DFT results

Q: What does MEAM (force field) give for rhombohedral Fe7Cr6 (R-3m) (biaxial ε∥ = -1%, (0001) plane)?
A: The average volume per atom is 12.1 Å³/atom.

Task: estimate the r2SCAN+SOC result for cubic Cd7Al (Fm-3m).
Answer: average volume per atom 21.2 Å³/atom

Q: What does DFT-PBEsol give for Ti8Fe6CoIr (I4/mmm)?
A: The average volume per atom is 12.8 Å³/atom.

Q: What does PET-OMat-S (machine-learned potential) give for orthorhombic Ti3Co5Al4 (Pmm2) (biaxial ε∥ = +3%, (010) plane)?
A: The average volume per atom is 13.5 Å³/atom.

Task: estimate the MACE-MPA-0 (machine-learned potential) result for BeZnTe2 (Pm) (Pm order with 58% unlike pairs).
Answer: average volume per atom 26.4 Å³/atom

Q: What does DFT (LDA) give for Ti3Pt3Si2Ge (P-6)?
A: The average volume per atom is 14.6 Å³/atom.

Task: estimate the MACE-MPA-0 (machine-learned potential) result for CdHg4SeTe4 (Imm2).
Answer: average volume per atom 35.7 Å³/atom

Q: What does SevenNet-0 (machine-learned potential) give for tetragonal Ti2Pd2Co2ZnAl (P-4m2)?
A: The average volume per atom is 13.7 Å³/atom.

Q: What does DFT-r2SCAN give for YNi2In (P63/mmc)?
A: The average volume per atom is 17.6 Å³/atom.

Q: What does DFT-r2SCAN give for NiPdSn8 (C222)?
A: The average volume per atom is 23.5 Å³/atom.

Task: estimate the DFT-HSE06 result for In2CS (I-42d).
Answer: average volume per atom 20.6 Å³/atom

Task: estimate the DFT-HSE06 result for orthorhombic HfZr2Ni4Ge4 (Immm) (-1% uniaxial strain parallel to [100]).
Answer: average volume per atom 14.8 Å³/atom

Q: What does PET-OMAD-S (machine-learned potential) give for monoclinic ordered Hf0.5Zr0.5V2 (Cm)?
A: The average volume per atom is 15.8 Å³/atom.

Task: estimate the HSE06+D3 result for rhombohedral Li2TeI6 (R-3).
Answer: average volume per atom 35.8 Å³/atom

Q: What does DFT-PBEsol give for tetragonal TaAg3 (P4/nmm)?
A: The average volume per atom is 16.8 Å³/atom.

Task: estimate the SOGGA11 result for monoclinic Mg3Sn3Se2Te4 (C2/m) (+2% uniaxial strain parallel to [001]).
Answer: average volume per atom 27.0 Å³/atom

Q: What does MACE-MPA-0 (machine-learned potential) give for rock-salt strontium oxide?
A: The average volume per atom is 17.6 Å³/atom.
As measured, it has a volume of 14.99 Å³/atom (diffraction).

Task: estimate the DFT-PBEsol result for Pt2NiGe3 (R3m).
Answer: average volume per atom 16.8 Å³/atom

Q: What does DFT-PBEsol give for monoclinic ordered Hf0.25Zr0.75N (C2/m)?
A: The average volume per atom is 11.7 Å³/atom.

Task: estimate the DFT-r2SCAN result for zinc silicate phase II (pressurized to 7.5 GPa).
Answer: average volume per atom 10.8 Å³/atom
When Zn2SiO4 (R-3) at ambient pressure is measured, the volume is 12.42 Å³/atom (diffraction).

Task: estimate the MACE-MPA-0+D3(BJ) (machine-learned potential) result for monoclinic Ag2CdGeSe3Te (Cm) (+0.5% uniaxial strain parallel to [100]).
Answer: average volume per atom 27.5 Å³/atom

Q: What does DFT-PBEsol give for NiAs-type niobium monosulfide?
A: The average volume per atom is 15.1 Å³/atom.
Measurements on it find a volume of 15.42 Å³/atom (diffraction).

Q: What does DFT-PBEsol give for TaCr2MnO8 (Cm)?
A: The average volume per atom is 11.6 Å³/atom.

Q: What does PET-OMat-S (machine-learned potential) give for C3Si7 (Cm) (+1.6% biaxial strain in the (001) plane)?
A: The average volume per atom is 14.0 Å³/atom.

Q: What does DFT-PBEsol give for tetragonal Sc2SSe2 (I4_1md) (pressurized to 2 GPa)?
A: The average volume per atom is 29.1 Å³/atom.

Task: estimate the SevenNet-0 (machine-learned potential) result for D019 MoCo3 (-2% uniaxial strain parallel to [1-100]).
Answer: average volume per atom 11.5 Å³/atom
In the lab, unstrained MoCo3 (P63/mmc) shows a volume of 11.69 Å³/atom (diffraction).

Q: What does PBEsol+U give for stannite-type silver zinc tin sulfide?
A: The average volume per atom is 22.1 Å³/atom.

Task: estimate the DFT-r2SCAN result for orthorhombic GaB4P4Sb (Imm2).
Answer: average volume per atom 14.4 Å³/atom

Task: estimate the PET-OMAD-S (machine-learned potential) result for trigonal Ga4NP2As (P3m1) (P3m1-type order, 20% pairs of dissimilar atoms).
Answer: average volume per atom 18.4 Å³/atom

Q: What does GFN1-xTB (tight binding) give for 1T-niobium diselenide (P-3m1) (+1.2% uniaxial strain parallel to [11-20])?
A: The average volume per atom is 17.4 Å³/atom.
Measurements on unstrained NbSe2 (P-6m2) find a volume of 21.56 Å³/atom (diffraction).

Task: estimate the DFT-PBEsol result for TiMnIrRu (P4/nmm).
Answer: average volume per atom 13.8 Å³/atom

Q: What does DFT-r2SCAN give for rhombohedral Rb3KIn4Sb4H4 (R3m)?
A: The average volume per atom is 30.5 Å³/atom.